DFT results

magnesium silver phosphide (MgAgP) (Pnma, No. 62), (001)-plane biaxial strain: +3% / CHGNet 0.3.0+D3(BJ) (machine-learned potential) (remark: without LO-TO splitting) / highest Γ-point phonon frequency: 275 cm⁻¹
ordered Ta1.5Nb0.5O5 (Amm2, No. 38) / PET-OMAD-S+D3(BJ) (machine-learned potential) / atomic volume: 16.9 Å³/atom
cadmium manganese selenide (CdMnSe2) (P3m1, No. 156) / PBE / formation energy from the elements: -0.50 eV atom⁻¹
intermetallic IrCuAl (Fmmm, No. 69), in the CoCuAl lattice / PBEsol / theoretical band gap: 0.00 eV
MnFe7 (Cmmm) / LDA (VWN) / N(E) within ~0.2 eV of E_F: 1.088 states/eV per atom / near-E_F spin polarization: 42.05 % / largest local spin magnetic moment μ_spin: 2.130 Bohr magnetons
MgO (Fm-3m), at 3 GPa / r2SCAN / atomic volume: 9.1 Å³/atom; vs experiment: MgO (Fm-3m) at ambient pressure: volume = 9.34 Å³/atom (296 K, diffraction)
intermetallic RuRhNiAl (F-43m, No. 216) / PBE / theoretical band gap: 0.00 eV
platinum iron fluoride (PtFeF4) (I4/mcm, No. 140) / r2SCAN / magnetization M: 0.00 μB per atom
scandium iron antimonide (Sc6FeSb2) (P-62m, No. 189) / PET-OMAD-S (machine-learned potential) / atomic volume: 21.0 Å³/atom; vs experiment: volume = 21.81 Å³/atom (diffraction)
SiTe2 (P-3m1, No. 164), in the VTe2 lattice / vdW-DF-C09 / electronic density of states at the Fermi level N(E_F): 0.442 states/eV per atom / average band velocity magnitude at E_F: 7.054 10⁵ m/s
CuAu-type CuInTe2, pressurized to 2 GPa / PET-MAD-S 1.6 (machine-learned potential) / elastic stiffness c44: 25.89 GPa / ν_H: 0.363 / longitudinal wave velocity of the polycrystalline aggregate: 3.590 km/s / transverse acoustic velocity v_T in polycrystalline form: 1.667 km/s / Θ_D (elastic): 181.5 K; vs experiment: CuInTe2 (I-42d) at ambient pressure: longitudinal speed of sound = 3.516 km/s (polycrystal, 295 K, ultrasonic pulse-echo), transverse speed of sound = 1.853 km/s (polycrystal, 295 K, ultrasonic pulse-echo), Debye temperature = 195 K (calorimetric, specific heat); CuInTe2 (I-42d) at ambient pressure: Poisson's ratio = 0.313
lead tin sulfide (Pb3SnS4) (P4/mmm, No. 123) / PBE / atomic volume: 26.6 Å³/atom